| Crystal | Space group | Method | Result | measured |
|---|---|---|---|---|
| K3TlPu2Se6 | C2/m | DFT-HSE06 | calculated least direct gap 0.61 eV | - |
| Yb2Ge | Pnma | DFT-r2SCAN | states at the Fermi level 0.42 per eV per atom | - |
| orthorhombic InSnF$_3$ | Cmc2$_1$ | r2SCAN+rVV10 | hole mass (along a) 0.89 m_e; hole mass (along c) 1.6 m_e; hole mass (along b) 15 m_e | - |
| tetragonal BaNi$_2$P$_2$ | I4/mmm | DFT-HSE06 | calculated band gap 0.00 eV | band gap = 0 eV (a metal, no gap) |
| tetragonal Nb$_2$VIn | P4/mmm | DFT-r2SCAN | plasma frequency 3.85 eV; rms Fermi velocity 4.45 ×10⁵ m/s; resistivity times mean free path 15.4 ×10⁻¹⁶ Ω m²; lowest plasma frequency 2.55 eV; highest plasma frequency 4.36 eV; resistivity times mean free path along best axis 12.3 ×10⁻¹⁶ Ω m² | - |
| M-type YbTaO$_4$ | - | DFT-r2SCAN | elastic constant (C44) 61.8 GPa; elastic constant (C55) 106 GPa; elastic constant (C66) 70.9 GPa; elastic constant (C15) 6.6 GPa; elastic constant (C25) -8.8 GPa; elastic constant (C35) -24.7 GPa | - |
| orthorhombic PdGeSe | Pca2$_1$ | DFT-r2SCAN | states at the Fermi level 0.019 per eV per atom | - |
| HfZnAl | P-6m2 | DFT-r2SCAN | calculated band gap with spin-orbit coupling 0.00 eV | - |
| Sc8C3OSe3 | R-3m | DFT-r2SCAN | plasma frequency 2.58 eV; rms Fermi velocity 3.30 ×10⁵ m/s; resistivity times mean free path 26.6 ×10⁻¹⁶ Ω m²; lowest plasma frequency 1.75 eV; highest plasma frequency 2.91 eV; resistivity times mean free path along best axis 21.1 ×10⁻¹⁶ Ω m² | - |
| tetragonal BaAg$_2$In$_2$ | I4/mmm | DFT-r2SCAN | absorption of a small sphere in water (400 to 700 nm) 30 μm²/μm³; absorption of a small sphere in water (700 to 1350 nm) 3.6 μm²/μm³ | - |
| monoclinic K$_3$Al(PO$_4$)$_2$ | C2/m | DFT-r2SCAN | field gradient Vzz (Al) 0.81 ×10²¹ V/m²; field gradient's asymmetry (Al) 0.45; quadrupole coupling size (Al) 2.87 MHz; highest NQR line (Al) 0.831 MHz; field gradient Vzz (P) -1.84 ×10²¹ V/m²; field gradient's asymmetry (P) 0.16 | - |
| LiNi4Cd | F-43m | DFT-r2SCAN | nearest neighbours (Ni–Ni) 2.37 Å; nearest neighbours (Li–Ni) 2.78 Å; nearest neighbours (Ni–Cd) 2.78 Å | - |
| monoclinic Rb$_2$Li$_2$RhO$_4$ | C2/m | DFT-r2SCAN | quadrupole coupling size (Li) 0.225 MHz; highest NQR line (Li) 0.115 MHz; field gradient Vzz (Rh) -10.6 ×10²¹ V/m²; field gradient's asymmetry (Rh) 0.88 | - |
| trigonal Pd$_2$Au$_7$ | P$\bar{3}$1m | DFT-r2SCAN | mean Bader charge (Pd) 0.06 e; mean Bader charge (Au) -0.02 e | - |
| monoclinic Tl$_3$Sr$_2$PaS$_6$ | C2/m | r2SCAN+rVV10 | nearest neighbours (Pa–S) 2.65 Å; nearest neighbours (Sr–S) 2.96 Å; nearest neighbours (Tl–S) 3.14 Å | - |
| rhombohedral ordered Hg$_{0.5}$Cd$_{0.5}$S | R3m | r2SCAN+rVV10 shifted to the HSE06 gap | refractive index at 589 nm (across c) 2.67; refractive index at 589 nm (along c) 2.65 | - |